{"formula": "Ag1 Al4 Au3 Sr2", "sg": "#21", "xc": "DFT (r2SCAN)", "lattice constant a [Å]": 6.305, "lattice constant b [Å]": 6.311, "lattice constant c [Å]": 10.71}
{"formula": "La2Co3RuGe4", "sg": "C222", "xc": "DFT (r2SCAN)", "lattice constant a [Å]": 5.884, "lattice constant b [Å]": 5.890, "lattice constant c [Å]": 10.16}
{"formula": "Cs1 K3 Mg2 Pb2", "sg": "#6", "case": "Tl(Pb) center (7-fold site), Tl doping level: 12.5%", "xc": "DFT (r2SCAN)", "lattice constant a [Å]": 7.123, "lattice constant b [Å]": 6.651, "lattice constant c [Å]": 7.396, "mean distance from the doped site to its 2 nearest neighbours [Å]": 2.868, "change in volume per atom [%]": 0.136}
{"formula": "Co2 Fe1 W1", "sg": "#123", "case": "Cu(Fe) center, 1-in-8 replacement", "xc": "DFT (r2SCAN)", "lattice constant a [Å]": 3.548, "lattice constant c [Å]": 3.602, "mean distance from the doped site to its 12 nearest neighbours [Å]": 2.546, "change in volume per atom [%]": 0.434}
{"formula": "Al2 Cu4 Hf1 Sr1", "sg": "#187", "case": "Co(Cu) center (7-fold site), 1-in-16 replacement", "xc": "DFT (r2SCAN)", "lattice constant a [Å]": 4.243, "lattice constant c [Å]": 9.060, "mean distance from the doped site to its 7 nearest neighbours [Å]": 2.537, "change in volume per atom [%]": -0.166}
{"formula": "Ga1 Ni1 Zr1", "sg": "#189", "case": "Hf(Zr) center, 1-in-9 replacement", "xc": "DFT (r2SCAN)", "lattice constant a [Å]": 6.846, "lattice constant c [Å]": 3.438, "mean distance from the doped site to its 11 nearest neighbours [Å]": 2.824, "change in volume per atom [%]": -0.278}
{"formula": "inverse perovskite Yb₃PbO", "experiment": "a = 4.859 Å (diffraction)", "xc": "DFT (r2SCAN)", "remark": "doubtful", "lattice constant a [Å]": 4.789}
{"formula": "Ba2 Cu1 Zn1", "sg": "#160", "xc": "DFT (r2SCAN)", "lattice constant a [Å]": 4.529, "lattice constant c [Å]": 25.53, "density [g/cm³]": 4.433, "mean distance to the nearest neighbour [Å]": 2.993, "shortest distance between two atoms [Å]": 2.615}